DFT results

Calculations on NiFe [Fmmm, #69] (uniaxial strain ε = -2% along [100]) with DFT-PBEsol yield a volume of 10.7 Å³ per atom. In experiments on unstrained NiFe (P4/mmm), the volume is 11.49 Å³/atom (diffraction).

With DFT-PBEsol, we obtain for antifluorite Mg2Sn [Fm-3m] (at 1 GPa) a mean density of states in a window of roughly ±0.2 eV centred on E$_F$ of 0.075 states/eV per atom.

Calculations on TiVSi2 [Pmmm] with DFT-PBEsol (remark: doubtful) yield a mean Fermi speed of 3.642 10⁵ m/s.

Calculations on TiZrO4 [Pc] with RPBE (remark: doubtful: it includes the strain energy of another functional's geometry) yield an E$_{form}$ of -3.01 eV per atom. Experiment gives TiZrO4 (Pbcn) a formation enthalpy of -2024.1 kJ/mol (298 K).

Calculations on PtNiGe [I-4m2, #119] (-2.25% (001) biaxial strain) with PW91 yield a mean density of states in a window of roughly ±0.2 eV centred on E$_F$ of 0.367 states/eV per atom and a mean Fermi speed of 7.957 10⁵ m/s.

With revPBE, we obtain for K$_4$ZnP$_2$ [R-3m, #166] (+1% (0001) biaxial strain) a volume of 36.1 Å³ per atom. As measured, unstrained K4ZnP2 (R-3m) has a volume of 34.53 Å³/atom (diffraction).

Calculations on titanium dioxide(B) [C2/m, #12] with DFT-r2SCAN yield a reciprocal of the direction-averaged inverse hole effective mass of 3.765 m0. As measured, TiO2 (anatase, I41/amd) has a hole mass of 0.8 m_e (298 K).

Calculations on MoW$_2$ [P-3m1, #164] (using the TiW$_2$ cell parameters) with rev-vdW-DF2 yield a theoretical E$_g$ of 0.00 eV.

Calculations on CdSnSb$_2$ [P3m1, #156] with DFT-r2SCAN yield a mean density of states in a window of roughly ±0.2 eV centred on E$_F$ of 0.217 states/eV per atom.

Calculations on Cd$_3$Tl [R-3m, #166] with LAK yield a mean density of states in a window of roughly ±0.2 eV centred on E$_F$ of 0.349 states/eV per atom.

With MACE-MPA-0 (machine-learned potential), we obtain for Ti$_2$CO [R-3m, #166] a volume of 10.1 Å³ per atom.

With r2SCAN+rVV10, we obtain for W$_3$Ti$_5$Si$_6$Ge$_2$ [Pmm2, #25] a mean density of states in a window of roughly ±0.4 eV centred on E$_F$ of 0.429 states/eV per atom.

Calculations on eta-Hf3N2 [R-3m] (-1% uniaxial strain along [0001]) with RPBE yield a volume of 14.2 Å³ per atom.

Calculations on L12 Ni$_3$Pd [Pm-3m, #221] with DFT-PBEsol yield a lowest optical phonon frequency at Γ (imaginary shown as negative) of 170.5 cm-1.

With DFT-PBE, we obtain for Bi$_4$AsO$_4$Br [C2/m, #12] (external pressure of 2 GPa) a volume of 19.3 Å³ per atom.

With BLYP, we obtain for SbNb2AsO10 [Pm] (+3.6% biaxial strain in the (001) plane) a mean density of states in a window of roughly ±0.4 eV centred on E$_F$ of 0.111 states/eV per atom.

With PET-OMat-S (machine-learned potential), we obtain for Co$_2$Ni$_3$Cu$_2$ [Cm, #8] (remark: without LO-TO splitting) a highest optical phonon frequency at Γ of 272 cm-1.

Calculations on ordered ZnS$_{0.5}$Te$_{0.5}$ [P-4m2, #115] with GLLB-SC yield a theoretical E$_g$ of 1.69 eV. When ZnS0.5Te0.5 (alloy) is measured, the band gap is 2.36 eV.

Calculations on MoSeTe [P6$_3$mc, #186] (external pressure of 8 GPa) with rev-vdW-DF2 yield a change in cell volume of -11.16 %.

Calculations on Ge$_2$HfTiO$_6$ [P4/mmm, #123] with DFT (LDA) yield a theoretical minimum direct band gap of 1.602 eV.

With DFT-PBEsol, we obtain for Al$_5$GaN$_6$ [P31m, #157] (uniaxial strain ε = -3% along [0001]) a lowest optical phonon frequency at Γ (imaginary shown as negative) of 207.4 cm-1, an average high-frequency dielectric constant of 4.709, a n$_∞$ (orientational average) of 2.170 and a Δn (n$_e$ − n$_o$) of 0.039.

With PET-OMat-S (machine-learned potential), we obtain for LuN (lutetium nitride) [Fm-3m, #225] a polycrystalline longitudinal sound velocity of 5.361 km/s, a shear sound speed (polycrystalline) of 3.405 km/s and a Debye characteristic temperature from elastic data of 469.0 K.

Calculations on Sn$_6$TeS$_2$Se$_3$ [Cm, #8] with DFT-PBE yield an E$_{form}$ of -0.35 eV per atom.

With DFT-PBE, we obtain for Ta4Cr3Pt5 [Amm2] an a-axis lattice constant of 8.046 angstrom, a b of 5.218 angstrom and a c-axis lattice parameter of 8.956 angstrom.